Simulation summary

We ran PBE on the (10-10) face of C14 Laves phase Au₂K in P6₃/mmc, no. 194 (t_film = 10.0 Å) and found that its mean distance to the nearest neighbour is 3.022 Å, its distance between the film's outermost nuclei is 9.129 Å and its shortest distance between two atoms is 2.774 Å. When a (110) film of MgZnO2 (about 8 Å thick ({100} on the underlying cubic axes), with Fe for the outermost Zn) is calculated with PBE, the magnetic moment is 0.49 μB per atom. We ran PBE+D3(BJ) on a neutral O vacancy in alpha-OSn (Sn-rich environment, 32 atoms per supercell) and found that its formation energy is 1.15 eV. We ran PBEsol on the (1 1 0) face of cristobalite-like GeSe₂ in I-42d, no. 122 (t_film = 10.2 Å) and found that its ionization energy is 6.07 eV. We ran r²SCAN on the (1 0 0) face of Al₂Mg in Cmcm, no. 63 (t_film = 8.3 Å) (remark: doubtful: it includes the strain energy of another functional's geometry) and found that its surface energy is 0.95 J/m². We ran GLLB-SC on the (0001) face of AlGaO₃ in R-3, no. 148 (t_film = 8.8 Å) and found that its calculated band gap is 6.68 eV. Measurements on AlGaO3 (alloy, R-3c) find a band gap of 6.45 eV (film, XPS energy-loss onset). When the (11-20) face of PTa in P-6m2, no. 187 (t_film = 10.0 Å) is calculated with PBE, the density of states within about 0.2 eV of the Fermi level is 0.509 states/eV per atom. When a sheet of BiSbSeTe₂ in C2/m, no. 12 (1-layer-thick film) is calculated with rev-vdW-DF2, the electron effective mass is 0.09 electron masses.